First-principles data

PBEsol0 predicts that stannite CZGSe (space group I-42m) (-2.4% [100] uniaxial strain) has an average volume per atom of 21.1 A^3/atom. Measurements on unstrained Cu2ZnGeSe4 (I-42m) find a volume of 21.73 Å³/atom (diffraction).
r2SCAN predicts that NaHS (space group I4/m) (+1.2% biaxial strain in the (001) plane) has an average volume per atom of 17.8 A^3/atom.
HSE06 predicts that rocksalt cadmium(II) sulfide (+1.5% [001] uniaxial strain) has an average volume per atom of 20.4 A^3/atom. Experimentally, unstrained CdS (F-43m) has a volume of 24.81 Å³/atom (diffraction).
HSE06 gives Ta7Pt (space group I4/mmm) (-1% uniaxial strain along [100]) an average volume per atom of 17.5 A^3/atom.
LDA gives ordered Sn0.125Si0.875 (space group Cmm2) an average volume per atom of 22.7 A^3/atom.
r2SCAN gives BaCa5Sr3Mg3 (space group Cmm2) an average volume per atom of 42.2 A^3/atom.
HSE06 predicts that lead titanium oxide (space group P21/m) has an average volume per atom of 15.6 A^3/atom. Experimentally, PbTiO3 (P4mm) has a volume of 12.67 Å³/atom (158 K, diffraction).
HSE06 predicts that YPt5Te (space group P4/mmm) has an average volume per atom of 18.2 A^3/atom.
GFN1-xTB (tight binding) predicts that 3R-niobium disulphide (remark: doubtful: it relaxed to a cell whose proportions differ from the given one's by over 8%) has an average volume per atom of 15.9 A^3/atom.
SevenNet-l3i5+D3(BJ) (machine-learned potential) predicts that ordered Mg0.5Zn0.5O (space group P-6m2) (at a pressure of 2 GPa) has an average volume per atom of 11.2 A^3/atom.
TPSS predicts that Ti2NiB2 (space group P4/mbm) has an average volume per atom of 10.3 A^3/atom.
AM05 predicts that YNi4Ge (space group Cmmm) has an average volume per atom of 13.5 A^3/atom.
BEEF-vdW gives GePb10C (space group P3m1) an average volume per atom of 39.3 A^3/atom.
PET-OMat-S (machine-learned potential) gives CaAg2SiSTe3 (space group Cm) an average volume per atom of 30.1 A^3/atom.
MS-B86bl gives Rb2NaAsBr2Cl4 (space group I4/mmm) an average volume per atom of 32.5 A^3/atom.
PBEsol predicts that ZnHgSi2O6 (space group R3) has an average volume per atom of 9.0 A^3/atom.
SCAN+rVV10 gives InGaAl2Sb4 (space group P3m1) (remark: doubtful: the cell isn't fully relaxed) an average volume per atom of 30.3 A^3/atom.
r2SCAN+D3(BJ) gives chalcopyrite silver aluminium telluride an average volume per atom of 30.2 A^3/atom. In experiments on AgAlTe2 (I-42d), the volume is 29.31 Å³/atom (diffraction).
HSEsol+SOC predicts that TaIrCu (space group Cmcm) has an average volume per atom of 14.8 A^3/atom.
r2SCAN+D3(BJ)-ATM+SOC predicts that tetragonal Nb4N3 has an average volume per atom of 11.8 A^3/atom.
r2SCAN+D3(BJ)-ATM predicts that Hg4SeS2Te (space group Pm) has an average volume per atom of 28.8 A^3/atom.
PBEsol gives NaCu2PSe3S (space group Cm) an average volume per atom of 20.8 A^3/atom.
r2SCAN+D3(BJ)-ATM gives stannite-type Cu2HgSnS4 an average volume per atom of 21.1 A^3/atom.
LDA predicts that Ag2ZnSiS2TeSe (space group Cm) has an average volume per atom of 22.4 A^3/atom.